Computed values

PBE predicts that rock-salt strontium sulfide [Fm-3m] has a cell volume per atom of 28 Å³ per atom. In experiments on it, the volume is 27.27 Å³/atom (diffraction).
GFN1-xTB (tight binding) gives Al4P3Sb [Pmm2] a cell volume per atom of 22 Å³ per atom.
PBEsol gives α-quartz silica a cell volume per atom of 13 Å³ per atom. In experiments on it, the volume is 12.56 Å³/atom (diffraction).
MACE-MPA-0 (machine-learned potential) predicts that Nb3AsP2 [Cm] has a cell volume per atom of 16 Å³ per atom.
PET-MAD-S 1.6 (machine-learned potential) predicts that Ge2SnN4 [R3m] has a cell volume per atom of 11 Å³ per atom.
MACE-MPA-0 (machine-learned potential) predicts that AlCu [R-3m] has a cell volume per atom of 14 Å³ per atom. When AlCu (C2/m) is measured, the volume is 14.03 Å³/atom (diffraction).
LDA gives Pb2SnSe2Te [I4/mmm] a cell volume per atom of 28 Å³ per atom.
PBEsol gives CsKAgInCl6 [F-43m] a cell volume per atom of 28 Å³ per atom.
MACE-MPA-0 (machine-learned potential) predicts that HfZrO4 [I41/a] has a cell volume per atom of 12 Å³ per atom.
PBE predicts that SnSi3C2Ge2 [P3m1] has a cell volume per atom of 17 Å³ per atom.
PET-OMat-S (machine-learned potential) gives C40 TaSi2 [P6222] a cell volume per atom of 15 Å³ per atom. Measurements on it find a volume of 14.47 Å³/atom (diffraction).
SevenNet-0 (machine-learned potential) predicts that copper [Fm-3m] has a cell volume per atom of 12 Å³ per atom. In the lab, Cu (Fm-3m) shows a volume of 11.60 Å³/atom (diffraction).
MACE-MPA-0+D3(BJ) (machine-learned potential) gives zinc metastannate [C2/m] a cell volume per atom of 12 Å³ per atom.
PBE predicts that NbMoTa2S8 [Pmmm] has a cell volume per atom of 20 Å³ per atom.
PET-OMat-S (machine-learned potential) gives OsCoSb4 [P2/m] a cell volume per atom of 21 Å³ per atom.
r²SCAN gives zirconium titanate [Pmn21] a cell volume per atom of 19 Å³ per atom.
MACE-MPA-0 (machine-learned potential) gives TiCu6Al [Pmm2] a cell volume per atom of 13 Å³ per atom.
PET-MAD-S 1.6 (machine-learned potential) gives Cd2ZnS2Se [Cm] a cell volume per atom of 24 Å³ per atom.
SevenNet-l3i5 (machine-learned potential) predicts that TiSiGe [P2/c] has a cell volume per atom of 15 Å³ per atom.
revTPSS gives PdIrGe [Pm] a cell volume per atom of 15 Å³ per atom.
EAM (force field) predicts that TaWMo [Fmm2] has a cell volume per atom of 16 Å³ per atom.
r²SCAN+D4 gives Ga5NP3As [Imm2] a cell volume per atom of 18 Å³ per atom.
MACE-MPA-0 (machine-learned potential) gives MgZnAl4O8 [F-43m] a cell volume per atom of 10 Å³ per atom.
GFN1-xTB (tight binding) gives SnGeSi8 [Cm] a cell volume per atom of 23 Å³ per atom.